r2SCAN+rVV10 predicts that BaTeF6 (#148) has an E_f of -2.98 eV/atom.
r2SCAN+rVV10 gives C22H3 (P-1) an E_f of 0.00 eV/atom.
r²SCAN gives tetragonal Ta5Si3 an E_f of -0.67 eV/atom. Experimentally, it has a formation enthalpy of -74.7 kcal/mol (298 K).
r²SCAN gives LaCuW2O8 (#2) an E_f of -2.47 eV/atom.
r²SCAN predicts that Ti4NbN4 (#156) has an E_f of -1.70 eV/atom.
r2SCAN+rVV10 gives NbTeI (#157) an E_f of -0.50 eV/atom.
r²SCAN gives MgBeBN (#194) an E_f of -0.79 eV/atom.
r²SCAN predicts that Hf4CN3 (I4/mmm) has an E_f of -1.74 eV/atom.
r²SCAN predicts that TaRe (#221) has an E_f of -0.51 eV/atom.
revTPSS predicts that Ga2Al3 (#166) has an E_f of -0.01 eV/atom.
r²SCAN gives BeGa2O4 (#62) an E_f of -2.27 eV/atom.
r2SCAN+U gives AgPb2Cu2V3O12 (#88) an E_f of -1.73 eV/atom.
rev-vdW-DF2 predicts that BaZnOSe (#160) has an E_f of -1.84 eV/atom.
HSEsol predicts that LiCa3Mg5P5S (#156) has an E_f of -1.20 eV/atom.
PBEsol gives Fr2GeO3 (#64) an E_f of -1.70 eV/atom.
PBEsol gives La2Si2N4S (P21) an E_f of -1.52 eV/atom.
r²SCAN predicts that YOF (P2/c) has an E_f of -4.18 eV/atom. Experiment gives YOF (R-3m) a formation enthalpy of -1235 kJ/mol (powder, 298 K, oxide melt drop solution calorimetry).
r²SCAN gives Ni3GaTeSe (P63mc) an E_f of -0.30 eV/atom.
r2SCAN+rVV10 gives TaNbSiTe4 (#14) an E_f of -0.51 eV/atom.
r²SCAN gives CdZnSb2 (#29) an E_f of -0.08 eV/atom.
r²SCAN gives Mg3ScO4 (Pm-3m) an E_f of -2.83 eV/atom.
HSE06 gives AcZnAsO (R-3m) an E_f of -1.95 eV/atom.
r²SCAN predicts that In2Ga2AsP3 (#5) has an E_f of -0.43 eV/atom.
r²SCAN predicts that GdScO3 (#62) has an E_f of -3.81 eV/atom.